Computed values

Formula  Symmetry  System  experimental value  Method  Remark  Result
tetragonal Pb₆Zn₂TeSSe₆  I4mm, tetragonal  -  -  SevenNet-0 (machine-learned potential)  without LO-TO splitting  top zone-centre optical mode 212 cm^-1
orthorhombic Ni₇AgIn₄  Imm2, orthorhombic  at 10 GPa  -  r²SCAN  -  calculated energy band gap 0.00 eV
tetragonal MgIn₂SiN₄  I-42m, tetragonal  +0.8% biaxial strain in the (001) plane  -  HSE12  -  calculated energy band gap 2.82 eV
As3SeS2Cl3  P1  P1 order with 33% unlike pairs  -  HSE06+D3(BJ)  doubtful: it includes the strain energy of another functional's geometry  energy relative to the R3 ordering 59.92 meV per atom
cubic GaS  Fm-3m, cubic  -  GaS (P63/mmc): volume 21.57 Å³/atom (diffraction)  r²SCAN  -  average volume per atom 17.7 Å3/atom
cubic Nb₁₅Sn  Pm-3m, cubic  -  -  MACE-MPA-0 (machine-learned potential)  without LO-TO splitting  top zone-centre optical mode 212 cm^-1
coesite (SiO₂)  -  -1% biaxial strain in the (100) plane  unstrained SiO2 (P42/mnm): optical gap 8.75 eV (single crystal, 290 K, optical absorption threshold)  HSE06  -  calculated minimum direct band gap 7.949 eV; median ħω of optical transitions 15.62 eV
orthorhombic BaScCuTe₂Se  Cmc2₁, orthorhombic  -  -  PET-OMat-S (machine-learned potential)  -  average volume per atom 28.5 Å3/atom
cubic RhPtAgAl  F-43m, cubic  at 5 GPa  -  PBEsol+DMFT  -  max. long-lived d moment (PM state) 0.108 μ_B; maximum instantaneous local moment of a d shell 1.167 μ_B; quasiparticle mass enhancement 1/Z 1.107
PdZn8  I4/mmm  -  -  MACE-MPA-0 (machine-learned potential)  -  bulk elastic modulus 81 GPa
tetragonal Ti₂Zr₂O  P4/mmm, tetragonal  -  -  BEEF-vdW  -  average volume per atom 16.9 Å3/atom
orthorhombic CdMg₃O₄  Pmm2, orthorhombic  -  -  r²SCAN  -  median ħω of optical transitions 8.718 eV